Computed values

Within DFT (PBEsol), RhAs (space group Pnma) (-1.6% uniaxial strain along [001]) is found to have a mean atomic volume of 15.2 Å³ per atom. When unstrained RhAs (Pnma) is measured, the volume is 15.09 Å³/atom (diffraction).

tetragonal MgPd5Al2 (space group I4/mmm) was studied in DFT (PBEsol), where its mean atomic volume equals 14.5 Å³ per atom.